formula	symmetry	case	theory	remark	result	measured
Mn2PBr	R3m, no. 160	-	MACE-MPA-0 (machine-learned potential)	doubtful: it includes the strain energy of another functional's geometry	enthalpy of formation -0.14 eV/atom	-
AuSbTe2	R3m, no. 160	-1.5% biaxial strain parallel to (0001)	GGA-PBE	-	lattice parameter a 4.169 Å; unit cell dimension c 21.97 Å; density 8.648 g/cc; ⟨dNN⟩ 2.900 Å; d_min(Te–first shell) 2.809 Å; distance from Te to its farthest first-shell neighbor 3.352 Å	-
titanium monosilicide	Cmmm, no. 65	-	GGA-PBE	-	mean density of states in a window of roughly ±0.2 eV centred on EF 0.596 states/eV per atom; average band velocity magnitude at EF 4.297 10⁵ m/s	-
ZrGeO4	C2/m	on the lattice of ZrTiO4	HSE	-	calculated electronic band gap 4.43 eV	-
Si3C	R3m, no. 160	uniaxial ε_[0001] = -3%, ε⊥ = 0	GGA-PBEsol	doubtful: the k-mesh, or the interpolation on it, may be too coarse	⟨dNN⟩ 1.986 Å; d_min(C–first shell) 1.875 Å; distance from C to its farthest first-shell neighbor 1.969 Å	-
Ti4V3Mn5	Amm2	-	GGA-PBE	-	volume 13.4 Å3/atom	-
AlZn	P-6m2	-	GGA-PBEsol	without LO-TO splitting	highest-frequency Γ mode without LO–TO splitting 234 cm⁻¹	-
SnCuAg	I4mm, no. 107	at 4 GPa	PET-OMat-S (machine-learned potential)	-	volume 17.4 Å3/atom	-
InCdScO4	R3m, no. 160	-1% biaxial strain parallel to (11-20)	GGA-PBEsol	-	average electron effective mass 0.27 m_0	-
PbHg4Se5	I4/mmm	at 3 GPa	LDA	-	mean density of states in a window of roughly ±0.2 eV centred on EF 0.432 states/eV per atom	-
In2CuO4	Fd-3m, no. 227	-	r²SCAN	-	volume 12.7 Å3/atom	In2CuO4 (I4/mmm): volume = 13.51 Å³/atom (diffraction)
CdLaLiAs2	Pmmm, no. 47	using the LiLaCdP2 cell parameters	GGA-PBEsol	without LO-TO splitting	highest-frequency Γ mode without LO–TO splitting 441 cm⁻¹	-
Al2InN3	P-3m1	+2% biaxial strain in the (0001) plane, other dimensions held	HSE06@PBE	-	calculated smallest direct gap 3.417 eV	-
B5N2As3	Imm2, no. 44	at 4 GPa	PET-OMat-S (machine-learned potential)	-	volume 10.2 Å3/atom	-
cubic platinum dibismuthide	-	-	PET-MAD-S 1.6 (machine-learned potential)	without LO-TO splitting	highest-frequency Γ mode without LO–TO splitting 138 cm⁻¹	-
ordered Mg0.5Zn0.5O	P4/mmm, no. 123	[100] axis strained uniaxially by +1%	rigid-ion Morse (force field)	-	min. optical phonon freq. at Γ (imag. as negative) 196.9 cm⁻¹	-
Ge2O3	Cmcm, no. 63	-	LDA	-	min. optical phonon freq. at Γ (imag. as negative) 49.94 cm⁻¹	-
SnHfZnMgO6	R3, no. 146	[0001] axis strained uniaxially by -1.2%	GGA-PBEsol	-	volume 11.3 Å3/atom	-
ZrSi3C2Ge2	R3m	-	rev-vdW-DF2	-	density 4.714 g/cc; ⟨dNN⟩ 2.163 Å; lattice parameter a 3.085 Å; unit cell dimension c 44.21 Å; first-shell ⟨d⟩ at the Zr site 2.222 Å	-
Pb2TiSnO6	Fm-3m	on the lattice of Ba2TiSnO6	GGA-PBEsol	-	⟨dNN⟩ 2.167 Å; average distance from the Pb site to its 12 nearest neighbors 2.870 Å	-
Co3Pd2RuSi3	Amm2, no. 38	shear strain of +2.25% between the [001] and [100] directions	r²SCAN	-	magnetic moment per atom 0.42 μB/atom	-
Ni3Co3FePt	P4mm, no. 99	-	AM05	-	enthalpy of formation -0.04 eV/atom	-
SnNbSr2O6	Fm-3m, no. 225	-	GGA-PBE	-	enthalpy of formation -2.45 eV/atom	-
Mn3PtZn4	Cmmm	spins ferromagnetic	GGA-PBE	-	mean density of states in a window of roughly ±0.4 eV centred on EF 0.633 states/eV per atom; spin polarisation near the Fermi level -46.80 %; maximum local spin moment 3.106 μB	-
ordered W0.5Mo0.5Te2	-	isolated sheet	WC	-	calculated electronic band gap 1.18 eV	-
tetragonal silver iodide	P4/nmm, no. 129	-	PBE+D3(BJ)	-	energy per atom referenced to the P63mc structure 1.02 meV atom⁻¹	-
ordered Ge0.2Si0.8	R3m, no. 160	biaxially strained by +1.5% in the (0001) plane, cell otherwise fixed	GGA-PBE	-	average electron effective mass 0.27 m_0	-
SnTiSr2O6	I4/m, no. 87	-	GGA-PBE	-	lattice parameter a 5.648 Å; unit cell dimension c 8.111 Å; density 5.619 g/cc; ⟨dNN⟩ 2.115 Å	-
Ru2TaTi	P4/mmm, no. 123	[001] axis strained uniaxially by -1%	PET-OMat-S (machine-learned potential)	-	min. optical phonon freq. at Γ (imag. as negative) 127.6 cm⁻¹	-
BaK2Si4	Ima2, no. 46	[010] axis strained uniaxially by +0.8%	GGA-PBE	-	distance from Si to its farthest first-shell neighbor 2.468 Å; strain averaged over the two transverse directions -0.272 %	-
Sb2SeTe2	-	isolated sheet, in-plane εxx = εyy = +1%	GGA-PBE	doubtful	E_vac − E_VBM 5.06 eV	-
ScCuF2Br2	P4mm, no. 99	-	PBE+D3(BJ)	-	mean density of states in a window of roughly ±0.2 eV centred on EF 0.161 states/eV per atom	-